DFT results

Within revPBE, CaF2 (Fm-3m) is found to have a bulk elastic modulus of 68 GPa. Measurements on CaF2 (Fm-3m) find a bulk modulus of 82.71 GPa (single crystal).
Within r2SCAN+D4, Sr (Fm-3m) is found to have an average volume per atom of 56.7 Å³ per atom. Measurements on it find a volume of 56.32 Å³/atom (diffraction).
YCu2 (Imma) was studied in revPBE+D3, where its heat of formation equals -0.17 eV/atom.
Cr<sub>5</sub>B<sub>3</sub> (I4/mcm) was studied in r2SCAN+D4, where its net spin moment equals 0.00 μB/atom.
iron pyrite (FeS<sub>2</sub>) (at the r2SCAN geometry) was studied in r2SCAN with independent particles and HSE06's gap, at 589 nm, where its RI equals 3.78 and its linear birefringence equals 0.000. In experiments on it, the refractive index is 3.07.
Within PBE0, FeLa<sub>4</sub>Sb<sub>2</sub>Se<sub>10</sub> (Pbcm) is found to have an average volume per atom of 25.6 Å³ per atom. Measurements on it find a volume of 25.19 Å³/atom (293 K, diffraction).
ε-CoSi was studied in revPBE+D3, where its net spin moment equals 0.00 μB/atom.
Within vdW-DF3-opt2, MgCr2O4 (Cmcm) (remark: in its own antiferromagnetic order) is found to have a net spin moment of 0.00 μB/atom.
Within revPBE, zinc-blende BP (F-43m) is found to have an elastic stiffness c33 of 332 GPa, an elastic stiffness c44 of 181 GPa and an elastic stiffness c66 of 181 GPa. Measurements on it find a C44 of 160 GPa (293 K).
Within PBE0, Ag6Mo10O33 (P-1) (remark: it relaxed far from the starting structure) is found to have a calculated E<sub>gap</sub> of 4.30 eV.
Within r2SCAN0, B20 RuGe (P213) is found to have a heat of formation of -0.51 eV/atom.
TlSe-type InTlSe<sub>2</sub> was studied in BEEF-vdW, where its heat of formation equals -0.55 eV/atom.
Within BEEF-vdW, Cr<sub>2</sub>GeC MAX phase (P6<sub>3</sub>/mmc) is found to have a lattice parameter a of 2.957 Å and a c of 12.045 Å. As measured, it has a = 2.95 Å (powder, X-ray diffraction).
MnPS<sub>3</sub> (C2/m) (lattice parameters and atomic positions from r2SCAN+rVV10) was studied in HSE06, where its calculated E<sub>gap</sub> equals 2.94 eV. In the lab, MnPS3 (C2/m) shows an optical gap of 3.0 eV (monoclinic).
AlFe (Pm-3m) was studied in revPBE, where its shear modulus (isotropic average) equals 96.1 GPa, its isotropic Young's modulus equals 234 GPa and its Poisson's ratio (polycrystalline average) equals 0.221. Measurements on AlFe (Pm-3m) find a Young's modulus of 261 GPa (B2).
Ta<sub>2</sub>Ca<sub>2</sub>O<sub>7</sub> (C2) was studied in r2SCAN+D3, where its average volume per atom equals 12.8 Å³ per atom. Experiment gives Ta2Ca2O7 (Fd-3m) a volume of 12.67 Å³/atom (diffraction).
Within B3LYP, willemite (Zn<sub>2</sub>SiO<sub>4</sub>) is found to have a calculated minimum direct energy gap of 4.97 eV. When it is measured, the band gap is 5.4 eV (willemite).
Within r2SCAN+rVV10, Lu<sub>7</sub>CsSe<sub>11</sub> (Cmce) is found to have a lattice parameter a of 15.807 Å, a b of 13.809 Å and a c of 19.452 Å. In experiments on it, a = 15.849, b = 13.858, c = 19.509 Å (293 K, diffraction, on the paper's own axes).
AlN (F-43m) was studied in revTPSS, where its heat of formation equals -1.42 eV/atom. Experiment gives AlN (hexagonal, P63mc) a formation enthalpy of -318 kJ/mol (298 K).
Within r2SCAN0, BiTl<sub>2</sub>P<sub>2</sub>S<sub>7</sub> (C2/c) is found to have an average volume per atom of 26.7 Å³ per atom. When it is measured, the volume is 25.30 Å³/atom (175 K, diffraction).
TiCaSiO<sub>5</sub> (C2/c) was studied in r2SCAN+rVV10, where its shear modulus (isotropic average) equals 72.8 GPa, its isotropic Young's modulus equals 186 GPa, its Poisson's ratio (polycrystalline average) equals 0.278, its elastic stiffness c11 equals 219 GPa, its elastic stiffness c12 equals 82.4 GPa and its elastic stiffness c13 equals 67.1 GPa.
Within revTPSS, NaBrO3 (P2_13, No. 198) is found to have an average volume per atom of 15.6 Å³ per atom. Measurements on it find a volume of 15.09 Å³/atom (diffraction).
AgTlTe<sub>2</sub> (I-4m2) was studied in r2SCAN, where its average volume per atom equals 29.9 Å³ per atom. When AgTlTe2 (I-4m2) is measured, the volume is 29.23 Å³/atom (diffraction).
K3GdF6 (P21/c) was studied in HSE06+D3, where its net spin moment equals 0.70 μB/atom.
Within PBE0, alpha-Bi2O2(SeO3) (Aem2) (remark: of the electrons alone, at long wavelengths) is found to have a RI of 2.06 and a linear birefringence of 0.128.
Within revPBE+D3, B1 NbC is found to have a lattice parameter a of 4.430 Å. Experiment gives it a = 4.461 Å (γ, fcc (rock-salt)).
Within SCAN, rock-salt BaSe is found to have a shear modulus (isotropic average) of 23.3 GPa, an isotropic Young's modulus of 58.5 GPa, a Poisson's ratio (polycrystalline average) of 0.254, an elastic stiffness c11 of 89.7 GPa, an elastic stiffness c12 of 14.6 GPa and an elastic stiffness c13 of 14.6 GPa.
Within RPA, HgCl<sub>2</sub> (Pnma) (lattice parameters and atomic positions from r2SCAN+rVV10) is found to have a cohesive energy E<sub>coh</sub> of 1.66 eV/atom. Experiment gives it a cohesive energy of 529 kJ/mol (enthalpy of atomisation at 298 K).
Within HSE06, CdSiP2 (I-42d) is found to have a calculated minimum direct energy gap of 2.02 eV. As measured, it has a smallest direct gap of 2.75 eV (chalcopyrite, 300 K, electroreflectance).
Within PBE0, orthorhombic GaLaO<sub>3</sub> (Pnma) (at the r2SCAN geometry) is found to have a calculated E<sub>gap</sub> of 6.16 eV. Experiment gives GaLaO3 (Pnma) a band gap of 4.4 eV (orthorhombic perovskite).
Mg2Si (Fm-3m) was studied in B3LYP, where its calculated minimum direct energy gap equals 2.93 eV. Experimentally, Mg2Si (Fm-3m) has a smallest direct gap of 2.27 eV (antifluorite, E0 transition at k = 0, tentative assignment, electroreflectance).
Within PBE0, Zn2MoO4(TeO3) (P21) (on the r2SCAN structure) is found to have a calculated E<sub>gap</sub> of 5.55 eV.